Crystal; Space group; System; Method; Remark; Result; experimental value
trigonal B3 In1 N3 P1; P3m1; -; r2SCAN+D3(BJ); -; density of states within about 0.2 eV of the Fermi level 0.272 states/eV per atom; -
α-quartz silicon dioxide; P3221; +3% biaxial strain in the (0001) plane; PBE; without LO-TO splitting; top optical phonon 1145 cm⁻¹; unstrained SiO2 (P3221): highest zone-centre phonon = 1157 cm⁻¹ (1.5 K, infrared reflectivity fit)
Heusler LuCu2In; Fm-3m; -; SevenNet-0 (machine-learned potential); -; volume 17.6 Å³ per atom; volume = 17.24 Å³/atom (diffraction)
cubic Li1 Ni2 S4; Fd-3m; -; PBE; -; "density 3.650 g/cm³; mean distance to the nearest neighbour 2.302 Å; lattice constant a 9.723 Å; mean distance from the Ni site to its 6 nearest neighbours 2.292 Å"; -
Ta5W2C7; R-3m; -2% uniaxial strain along [1-100]; PBE; -; "density of states within about 0.4 eV of the Fermi level 0.365 states/eV per atom; energy relative to the unstrained cell 6.220 meV/atom; uniaxial stress, positive in tension -9.242 GPa"; -
orthorhombic Ga1 In1 Mg1 O4; Imma; -; LDA; -; mean electron mass 0.26 electron masses; -
inverse spinel cadmium indium oxide; Imma; -; PBEsol; -; "lattice constant a 6.376 Å; lattice constant b 6.576 Å; lattice constant c 9.236 Å; density 6.964 g/cm³; mean distance to the nearest neighbour 2.121 Å; shortest distance from Cd to its first shell of neighbours 2.273 Å"; CdIn2O4 (spinel, Fd-3m): density = 6.92 g/cm³ (powder)
bcc chromium metal; -; -; rev-vdW-DF2; doubtful; "elastic constant C44 85.74 GPa; Poisson's ratio (Hill average) 0.316; longitudinal speed of sound in a polycrystal 7.468 km/s; transverse speed of sound in a polycrystal 3.874 km/s; elastic Debye temperature 576.7 K"; C44 = 101 GPa (bcc, single crystal, 298 K), Poisson's ratio = 0.21 (293 K), longitudinal speed of sound = 6.5 km/s (298 K), transverse speed of sound = 4005 m/s (293 K), Debye temperature = 630 K (low-temperature value)
hexagonal Lu1 Re6 Sn6; P6/mmm; +1.2% biaxial strain in the (0001) plane; PBEsol; -; volume 18.7 Å³ per atom; -
trigonal ordered W0.25Mo0.75S1.75Te0.25; P3m1; -; MACE-MPA-0+D3(BJ) (machine-learned potential); -; bulk modulus 64 GPa; -
trigonal Mo1 Se2 Te2 Ti1; P3m1; -; PBE+D3(BJ); doubtful; density of states within about 0.2 eV of the Fermi level 0.386 states/eV per atom; -
orthorhombic Al2 La1 Lu1 O6; Pmma; -; PBE0@PBE; -; computed band gap 6.76 eV; -
tetragonal trilithium arsenate; I4/mmm; on the lattice of Li3TaO4; HSE06; -; computed band gap 3.12 eV; -
cubic palladium; Fm-3m; -; EAM (force field); -; "shear modulus (Hill average) 49.39 GPa; Young's modulus (Hill average) 136.6 GPa; elastic constant C11 232.8 GPa; elastic constant C12 175.7 GPa; elastic constant C44 71.31 GPa"; shear modulus = 43.5 GPa (fcc), Young's modulus = 117 GPa (99.5% purity), C11 = 234 GPa, C12 = 176.1 GPa (fcc, 0 K), C44 = 71.7 GPa (single crystal, 300 K, adiabatic)
CuScO2; P-6m2; at 7.5 GPa; PBEsol; -; change in volume -4.463 %; -
tetragonal nickel(II) selenide; P42/mmc; +3% uniaxial strain along [001]; PBEsol; -; volume 18.0 Å³ per atom; unstrained NiSe (P63/mmc): volume = 15.51 Å³/atom (diffraction)
niobium disulphide; -; two-dimensional (2D) nanosheet, +1% biaxial strain in its plane; PBEsol; -; "density of states at the Fermi level 0.909 states/eV per atom; energy relative to the unstrained cell 2.694 meV/atom; mean in-plane stress, positive in tension 1.450 N/m"; -
orthorhombic ordered Cd0.75Zn0.25S0.75Se0.25; Imm2; -; PET-OMat-S (machine-learned potential); -; "shear modulus (Hill average) 20.20 GPa; Young's modulus (Hill average) 53.83 GPa; highest zone-centre vibration of the computed cell 280.0 cm⁻¹; energy relative to the R3m order 1.388 meV/atom"; -
rhombohedral As1 S2 Tl1; R-3m; -; r2SCAN; -; computed band gap 0.42 eV; As1 S2 Tl1 (lorandite, P21/c): band gap = 1.8 eV
cubic Cl6 Cu1 K2 Pb1; Fm-3m; at 1.5 GPa; MACE-MPA-0 (machine-learned potential); -; volume 27.4 Å³ per atom; -
orthorhombic C3 Si7; Imm2; at 4 GPa; LDA; -; computed band gap 0.00 eV; -
tetragonal La1 O5 Pb1 V2; P4/mmm; -; PBEsol; -; volume 12.5 Å³ per atom; -
hexagonal zirconium dialuminide; P6/mmm; -; PBE; -; "density of states within about 0.2 eV of the Fermi level 0.404 states/eV per atom; mean Fermi velocity 6.195 10⁵ m/s; Drude plasma energy (mean over directions) 4.860 eV; Drude plasma energy (in the basal plane) 3.710 eV; Drude plasma energy (along c) 6.582 eV; resistivity times mean free path, ρλ (mean over directions) 13.50 10⁻¹⁶ Ω m²"; -
S1 Se1 Sn1; -; two-dimensional (2D) nanosheet, -1% biaxial strain in its plane; PBEsol; -; "energy relative to the unstrained cell 2.303 meV/atom; mean in-plane stress, positive in tension -0.904 N/m"; -
marcasite-type osmium diphosphide; -; +1.6% uniaxial strain along [010]; PBEsol; -; "energy relative to the unstrained cell 5.949 meV/atom; uniaxial stress, positive in tension 8.117 GPa"; -
cubic C3 Si5; P-43m; -; PBEsol; -; volume 12.5 Å³ per atom; -
monoclinic ordered Sn0.25Ge0.75Se; Pm; -2.4% uniaxial strain along [010]; rev-vdW-DF2; -; "lattice constant a 4.519 Å; lattice constant b 3.868 Å; lattice constant c 11.19 Å; density 5.540 g/cm³; mean distance to the nearest neighbour 2.611 Å; shortest distance from Ge to its first shell of neighbours 2.573 Å"; -
Al2PSb; R3m; +3.6% shear strain between [1-100] and [11-20]; SevenNet-l3i5+D3(BJ) (machine-learned potential); -; lowest optical phonon at the zone centre (negative if imaginary) 78.18 cm⁻¹; -
monoclinic Ge4 Ni2 Pd1 Pt1; Pm; -; PBEsol; -; density of states within about 0.2 eV of the Fermi level 0.282 states/eV per atom; -
rhombohedral In2 Pd1; R3m; -; PW91; -; "density of states within about 0.2 eV of the Fermi level 0.424 states/eV per atom; mean Fermi velocity 7.519 10⁵ m/s"; -
Mg2GdCu9; P63/mmc; -; PBE+U; -; largest spin moment on one atom 6.930 μB; -
monoclinic ordered Hf0.25Ti0.75Si0.75Ge0.25; Pm; -; PET-OMat-S (machine-learned potential); -; energy of formation -0.72 eV per atom; -